Computed values

DFT (r2SCAN) run on cubic Cr₄SnS₈ (space group F4̄3m), parallel (FM) spin order finished: volume = 20 Å³ per atom
DFT (r2SCAN) run on orthorhombic TiMoNiAl₅ (space group Pmm2) finished: volume = 15 Å³ per atom
BEEF-vdW run on rhombohedral Pb₂Zn₃Se₅ (space group R3m), pressurized to 3 GPa finished: volume = 28 Å³ per atom
CHGNet 0.3.0 (machine-learned potential) run on monoclinic Ga₂Al₈P₄Sb₅As (space group C2), biaxial ε_∥ = +1%, (001) plane finished: volume = 25 Å³ per atom
MACE-MPA-0 (machine-learned potential) run on MnCoNi2 (space group Pmmm), -1.5% biaxial strain in the (001) plane finished: volume = 11 Å³ per atom
DFT (r2SCAN) run on orthorhombic Y₄Sb₃Te (space group Pmm2) finished: volume = 31 Å³ per atom
hybrid DFT (HSE06) run on trigonal Cs₃Na₃Sb₂ (space group P3m1) finished: volume = 44 Å³ per atom
hybrid DFT (HSE06) run on SrCaPt2O6 (space group C2/m) finished: volume = 12 Å³ per atom
rev-vdW-DF2 run on monoclinic TiVPtSe₆ (space group Cm) finished: volume = 21 Å³ per atom
hybrid DFT (HSE06) run on tetragonal La₂FeIr₄Ge₃ (space group P4̄m2) (remark: not the ground state) finished: volume = 18 Å³ per atom
DFT (PBEsol) run on tetragonal La₂Ni₄ZnAl₃ (space group P4̄m2) finished: volume = 17 Å³ per atom
DFT (r2SCAN) run on tetragonal Ta₄Mo (space group I4/m) finished: volume = 18 Å³ per atom
MS-PBEl run on Ag6GeSO8 (space group I41/amd), -1% biaxial strain in the (001) plane finished: volume = 14 Å³ per atom [experimental value: unstrained Ag6GeSO8 (I41/amd): volume 14.42 Å³/atom (diffraction)]
GFN1-xTB (tight binding) run on monoclinic NbMoSe₄ (space group Pm) finished: volume = 18 Å³ per atom
PET-OMat-S (machine-learned potential) run on tetragonal Hf₂ZrGe₂ (space group P4/mbm) finished: volume = 19 Å³ per atom
MACE-MPA-0 (machine-learned potential) run on RhPt6Ag3 (space group P3m1) finished: volume = 16 Å³ per atom
rev-vdW-DF2 run on SnGe2SSe5 (space group Cm), +2.4% biaxial strain in the (001) plane finished: volume = 24 Å³ per atom
DFT (PBEsol) run on tetragonal NaF₅ (space group I4₁/amd) finished: volume = 13 Å³ per atom
DFT (r2SCAN) run on Co3NiCu2 (space group P4mm), +1% biaxial strain in the (001) plane finished: volume = 11 Å³ per atom
PET-OMat-S (machine-learned potential) run on hexagonal Hf₂ZrV₃N₆ (space group P6̄2m) finished: volume = 10 Å³ per atom
SevenNet-0 (machine-learned potential) run on orthorhombic Sr₂CuO₃ (space group Immm), biaxial ε_∥ = -1.5%, (100) plane finished: volume = 15 Å³ per atom [experimental value: unstrained Sr2CuO3 (Immm): volume 14.54 Å³/atom (diffraction)]
DFT (PBEsol) run on CuMnO2 (space group P-1), +1% uniaxial strain along [100] finished: volume = 11 Å³ per atom [experimental value: unstrained CuMnO2 (C2/m): volume 11.38 Å³/atom (diffraction)]
rev-vdW-DF2 run on Bi2Te3 (space group C2) finished: volume = 36 Å³ per atom [experimental value: Bi2Te3 (R-3m): volume 33.95 Å³/atom (diffraction)]
PET-OMAD-S (machine-learned potential) run on hexagonal ZrGe₂ (space group P6₂22) finished: volume = 18 Å³ per atom [experimental value: ZrGe2 (Cmcm): volume 17.78 Å³/atom (diffraction)]
hybrid DFT (HSE06) run on In3Ga2P2As3 (space group Imm2), -2.4% biaxial strain in the (010) plane finished: volume = 24 Å³ per atom
hybrid DFT (HSE06) run on orthorhombic TaCu₆Al₅ (space group Cmmm), biaxial ε_∥ = +0.8%, (001) plane finished: volume = 14 Å³ per atom
DFT (PBEsol) run on LiICl2 (space group P63/mmc) finished: volume = 26 Å³ per atom
PET-OMAD-S (machine-learned potential) run on KHgBr3 (space group Pm-3m) finished: volume = 33 Å³ per atom
DFT (LDA) run on rhombohedral NbAl₅ (space group R32) finished: volume = 16 Å³ per atom
BEEF-vdW run on orthorhombic Mg₂LaNi (space group Cmcm) finished: volume = 23 Å³ per atom [experimental value: volume 22.75 Å³/atom (diffraction)]
DFT (PBEsol) run on face-centered cubic Ag finished: volume = 17 Å³ per atom [experimental value: volume 16.87 Å³/atom (diffraction)]
PET-OMAD-S (machine-learned potential) run on La2AsBi (space group R-3m) finished: volume = 32 Å³ per atom